First-principles data

cubic F7 Ni1 Tl4 (space group F4̄3m) by PBE+U -> volume 23.5 Å³/atom
monoclinic O2 Si1 (space group C2/m) by non-SCC DFTB (tight binding) -> energy relative to the anatase structure -43.48 meV/atom
Cl1 In1 O1, nanosheet, +1.2% equibiaxial in-plane strain by DFT-HSE06 -> theoretical band gap 3.90 eV
SnO (space group Pmn21) by DFT (LDA) -> volume 17.7 Å³/atom; vs experiment: SnO (P4/nmm): volume 17.46 Å³/atom (diffraction)